Simulation summary

Compound	Symmetry	System	Method	Computed band gap [eV]	measured
Sc2AuIn	P4/mmm	at 0.5 gigapascals	BLYP	0.0	-
chalcopyrite cadmium tin arsenide	I-42d	+1.6% (110) biaxial strain	DFT-LDA	0.0	unstrained CdSnAs2 (chalcopyrite, I-42d): band gap = 0.26 eV (0 K)
Mo3Ir	Pm-3n	-	HSEsol	0.0	band gap = 0 eV (a metal, no gap)
Ru2PdPtO8	Immm	-	HSE06 hybrid DFT	0.0	-